Computed values

Formula, Symmetry, Case, Method, Remark, Computed band gap [eV], expt.
Zn5Se3Te2, "Imm2, #44", -, HSE06@PBE, -, 1.63, -
BaAl2ZrO6, "R32, #155", -, HSE03, -, 4.28, -
Cd6S3Se2Te, "Cm, #8", "-1.5% uniaxial strain along [001], other dimensions held", HSE06@PBE, -, 1.36, -
HfTi2Ni3Sn3, "Imm2, #44", +1.6% uniaxial strain along [001], DFT (PBE), -, 0.37, -
MgZnSe2, "P3m1, #156", -, DFT (r2SCAN), -, 2.31, -
HfSSe, "C2/m, #12", at 4.5 GPa, hybrid DFT (HSE06), "doubtful: the step to a band edge, which was taken from another method's bands, may not hold here", 0.46, -
HZO, "Pc, #7", -, GW (G₀W₀@PBE), -, 5.61, -
NbW3C2N2, Pmm2, -1% biaxial strain in the (001) plane, DFT (r2SCAN), -, 0.00, -
Pd3Ga2Sn2, "Cm, #8", on the lattice of Ni3Ga2Sn2, DFT (PBE), -, 0.00, -
SrSnZr2O6, "P4/mmm, #123", -, HSE06@PBE, -, 4.20, -
SrTiN2, "P4/nmm, #129", at 20 GPa, hybrid DFT (HSE06), -, 1.66, "SrTiN2 (P4/nmm) at ambient pressure: band gap 1.63 eV (polycrystal, optical absorption edge)"
BaPbTi2O6, "Amm2, #38", -, GW (G₀W₀@PBE), -, 3.60, -
NaCl-type sodium bromide, -, -, DFT (PBEsol), -, 4.06, "band gap 7.5 eV (NaCl structure, approximate value)"
gallium vanadate, "Cmmm, #65", -, DFT (PBE), -, 0.43, -
LiCoF4, "P21/c, #14", "+2% uniaxial strain along [100], other dimensions held", RPBE, not the ground state, 0.15, -
KSb2, "Fd-3m, #227", on the lattice of KBi2, LDA+SOC, -, 0.00, -